Formula  Symmetry  Case  Theory  Remark  Result  measured
InGaSe2  -  free-standing 2D crystal  r2SCAN meta-GGA  doubtful  CBM depth below vacuum 4.3 eV  -
AlBN2  Amm2  -  HSE06 hybrid DFT  -  theoretical Eg^dir 3.980 eV  -
CdCl2 (cadmium dichloride)  -  free-standing 2D crystal, uniaxial strain εyy = +3%, y in-plane and ⊥ shortest lattice vector  DFT (PBEsol)  -  softest optical mode frequency at q = 0 (negative if unstable) 122.2 cm⁻¹  -
Ni4SiGe3  Pm  -  DFT (PBE)  -  V/N 13 Å3/atom  -
Hf2ZrSe6  -  free-standing 2D crystal, isotropic in-plane strain of +3%  DFT (PBE)  -  CBM depth below vacuum 5.0 eV  -
Sr2ZrTiO6  P4/mmm  -  DFT (PBEsol)  doubtful  effective mass of electrons 0.65 mₑ  -
TlAlO2  Fd-3m  on the lattice of CsAlO2  HSE06@PBE  -  theoretical Eg^dir 3.710 eV  -
hcp Au  P63/mmc  -  EAM (force field)  -  V/N 17 Å3/atom  volume = 17.77 Å³/atom (diffraction)
GdLuO3  P3m1  -  SevenNet-0 (machine-learned potential)  -  single-crystal elastic constant C44 69.32 GPa; VRH Poisson's ratio 0.396; speed of sound (longitudinal, polycrystalline) 4.502 km/s; speed of sound (shear waves, polycrystal) 1.871 km/s; Debye temperature from elastic constants 264.1 K  -
In2GaAlO6  P-6m2  (11-20)-plane biaxial strain: -1%  DFT (PBEsol)  without LO-TO splitting  highest Γ-point phonon frequency 738 cm⁻¹  -
Si11C  Pm  +0.5% biaxial strain in the (001) plane  r2SCAN meta-GGA  -  longest Si–X distance (X = first-shell neighbor) 2.459 Å; strain perpendicular to the (001) plane -0.177 %  -
BaSnTi2O7  Imma  -  rigid-ion Morse (force field)  -  softest optical mode frequency at q = 0 (negative if unstable) -50.60 cm⁻¹  -